First-principles data

Q: What does RS-DDH give for HfZr2C3 [P3m1] (+1.6% biaxial strain in the (0001) plane)?
A: The calculated band gap is 0.7 eV.

Q: What does DFT-HSE06 give for BaAu2PbTe4 [I222]?
A: The calculated band gap is 0.2 eV.

Task: estimate the DFT-PBEsol result for HfZrTi2Ta4Ge4 [No. 38] (P = 8 GPa).
Answer: calculated band gap 0.0 eV

Task: estimate the DFT-r2SCAN result for K2CuIrH6 [No. 164] (+1% isotropic strain within the (0001) plane).
Answer: calculated band gap 2.0 eV

Task: estimate the DFT-PBEsol result for Hg3Zn3Se4Te2 [No. 8] (P = 0.5 GPa).
Answer: calculated band gap 0.0 eV

Task: estimate the AM05 result for HfVGe [P4/nmm].
Answer: calculated band gap 0.0 eV

Q: What does HSE06+D3(BJ) give for TaWSe3S [No. 6] (-0.75% isotropic strain within the (001) plane)?
A: The calculated band gap is 0.0 eV.

Experimentally, MoN (P63mc) has a band gap of 0 eV (a metal, no gap).
Q: What does DFT (LDA) give for WC-type molybdenum mononitride [No. 187]?
A: The calculated band gap is 0.0 eV.

Q: What does DFT (LDA) give for Os4Al3Si [No. 123]?
A: The calculated band gap is 0.0 eV.

Q: What does DD-RSH-CAM give for Y2ScInN4 [No. 65]?
A: The calculated band gap is 1.9 eV.

Task: estimate the DFT-PBEsol result for ZnHgTe2 [No. 156] (biaxially strained by +3% in the (11-20) plane, cell otherwise fixed).
Answer: calculated band gap 0.0 eV

Q: What does DFT-HSE06 give for Be2SnSiAs4 [No. 82]?
A: The calculated band gap is 1.3 eV.

Task: estimate the DFT (LDA) result for ZnGa3 [No. 187] (cell parameters taken from ZnAl3).
Answer: calculated band gap 0.0 eV

Experiment gives Si0.5Ge0.5 (alloy, amorphous) an optical gap of 1.45 eV (film, hydrogenated a-Si,Ge:H, about 50 at.% Ge, glow discharge, Tauc plot).
Task: estimate the TPSSh result for zinc-blende SiGe (+1.2% isotropic strain within the (110) plane).
Answer: calculated band gap 1.0 eV

Q: What does MVS give for ZnAlB4 [No. 71]?
A: The calculated band gap is 0.0 eV.

Q: What does HISS+SOC give for MgAs2 [No. 33]?
A: The calculated band gap is 2.0 eV.

Q: What does DFT-HSE06 give for SnGeN2 [No. 194]?
A: The calculated band gap is 0.0 eV.

Q: What does DFT-PBEsol give for In3Ga3Al2As8 [No. 160] (cell parameters taken from In3Ga3Al2Sb8)?
A: The calculated band gap is 0.0 eV.

Q: What does evGW0@r2SCAN give for HfZr2TiO8 [No. 6] (+3% isotropic strain within the (001) plane)?
A: The calculated band gap is 6.1 eV.

Task: estimate the GW (G0W0 from HSE06) result for KAuSi2 [No. 123].
Answer: calculated band gap 1.5 eV

Q: What does DFT-HSE06 give for Hf2Zr4TiVN4 [No. 44]?
A: The calculated band gap is 0.0 eV.

Q: What does HSE12s+SOC give for PtSi4C4Sn [P3m1]?
A: The calculated band gap is 0.0 eV.

Q: What does DFT-HSE06 give for BaCdAgGe2 [No. 119]?
A: The calculated band gap is 0.0 eV.

Q: What does DFT-PBEsol give for SrPdMg [P-6m2] (on the lattice of SrPdIn)?
A: The calculated band gap is 0.0 eV.